Simulation summary

According to PBEsol, indium nitride has a volume of 15.5 Å³/atom. Measurements on it find a volume of 15.39 Å³/atom (diffraction).
According to PBE, IrCo₄Al₇ [Pmmm, #47] (-1% biaxial strain in the (001) plane) has a longest distance from Co to its first shell of neighbours of 2.714 Å and a strain normal to the (001) plane of 0.388 %.
At the PET-OMat-S+D3(BJ) (machine-learned potential) level, La3Sc2InN6 [P3m1] (remark: without LO-TO splitting) shows a top optical phonon of 541 cm-1.
At the revPBE level, PdCrO₂ [C2/m, #12] (+1.5% uniaxial strain along [010]) shows a density of states within about 0.4 eV of the Fermi level of 0.253 states/eV per atom and a largest spin moment on one atom of 2.571 μB. Measurements on PdCrO2 (R-3m) find an ordered moment of 2.2 μB (for Cr, at 2 K, by neutron diffraction, on a single crystal).
According to r2SCAN+D3(BJ), W₄S₃Se₄Te [P3m1, #156] (at 1 GPa) has a lattice constant a of 3.264 Å, a lattice constant c of 25.58 Å, a density of 8.971 g/cm³, a mean distance to the nearest neighbour of 2.494 Å, a shortest distance from Se to its first shell of neighbours of 2.515 Å and a longest distance from Se to its first shell of neighbours of 2.529 Å.
At the PBEsol level, LiCuIn₂Se₄ [I4̄, #82] (-0.5% biaxial strain in the (001) plane) shows a strain normal to the (001) plane of 0.636 %.
At the r2SCAN level, Hf₃CN₂ [C2/m, #12] (-2% biaxial strain in the (001) plane) shows a lattice constant a of 16.39 Å, a lattice constant b of 3.155 Å, a lattice constant c of 5.627 Å, a density of 13.92 g/cm³, a mean distance to the nearest neighbour of 2.224 Å and a shortest distance from Hf to its first shell of neighbours of 2.213 Å.
At the PBEsol level, In₆WO₁₂ [R3̄, #148] shows a volume of 12.3 Å³/atom. As measured, it has a volume of 12.19 Å³/atom (diffraction).